Computed values

## dolomite-type CaB2SnO6, pressure: 3 GPa
PBEsol+D3(BJ) results
atomic volume: 11 Å^3/atom
experimental value: CaB2SnO6 (R-3) at ambient pressure: volume 10.96 Å³/atom (diffraction)

## orthorhombic titanium niobium silicide TiNbSi4 [Amm2], biaxially strained by -1.5% in the (001) plane
MACE-MPA-0 (machine-learned potential) results
atomic volume: 14 Å^3/atom

## orthorhombic ordered Hf0.5Zr0.5Se2 [Cmmm]
PET-OMAD-S (machine-learned potential) results
atomic volume: 26 Å^3/atom

## low cristobalite (SiO2), uniaxial [001] strain of +2%
non-SCC DFTB (tight binding) results
atomic volume: 14 Å^3/atom
experimental value: unstrained SiO2 (P41212): volume 14.27 Å³/atom (296 K, diffraction)

## hexagonal gallium nitride GaN [P6_3/mmc]
GFN1-xTB (tight binding) results
atomic volume: 11 Å^3/atom
experimental value: GaN (P63mc): volume 11.52 Å³/atom (diffraction)

## PtAu [P-6m2]
r²SCAN results
atomic volume: 16 Å^3/atom

## monoclinic sodium scandium tin oxide NaScSn2O6 [C2/m]
GGA-PBE results
atomic volume: 15 Å^3/atom

## tetragonal titanium niobium oxide TiNbO4 [P-4m2], pressure: 1.5 GPa
r²SCAN results
atomic volume: 10 Å^3/atom